DFT results

With r2SCAN, we obtain for Hf2Pd4In3 [P-3m1] a 5p-projected electron count per In site in the occupied bands of 2.3 and an E_F-referenced center of mass of the occupied In 5p partial DOS of -3.49 eV.
With r2SCAN, we obtain for Hf3GeAs2 [Immm] an avg. Bader charge (Hf) of 1.71 e, an avg. Bader charge (Ge) of -1.74 e and an avg. Bader charge (As) of -1.69 e.
With r2SCAN, we obtain for NaYb2OsO6 [Pmn21] a saturation magnetization of 0.088 T.
Calculations on Ta6Nb5Rh [Immm] with r2SCAN yield an unscreened intraband plasma energy of 6.04 eV, a lowest of the three principal unscreened plasma energies of 5.53 eV, a lowest-energy plasmon of 14.17 eV, a −ε′/ε″ (633 nm) of 0.34, a solar absorptance α_s (opaque) of 33 % and a visible transmittance T_vis at a film thickness of 10 nm of 22 %.
With r2SCAN, we obtain for Na4YSc3Se8 [R-3m] a minimum Sc–Se interatomic distance of 2.74 Å, a minimum Y–Se interatomic distance of 2.83 Å and a minimum Na–Se interatomic distance of 2.93 Å.
Calculations on Ru-99 Moessbauer spectrometry of YTa2Ru2 [I4/mmm] with r2SCAN yield a δ(Ru) relative to metallic Ru of 0.42 mm/s, an e²qQ for Ru of -0.59 mm/s, a zz component of the Ru electric-field-gradient tensor in its principal axis system of -7.63 ×10²¹ V/m² and a η of the EFG at Ru of 0.00.
With r²SCAN+rVV10 shifted to the HSE06 gap, we obtain for Cs2CuMnS4 [Fddd] a real part of the refractive index for E ∥ a at 589 nm of 1.83, a n (E ∥ b, λ = 589 nm) of 2.26 and an index of refraction for c-polarized light (589 nm) of 2.38.
Experiment gives Eu3Rh8B6 (Fmmm) a volume of 13.71 Å³/atom (diffraction). With r2SCAN, we obtain for Eu3Rh8B6 [Fmmm] a mean atomic volume of 13.7 Å3/atom.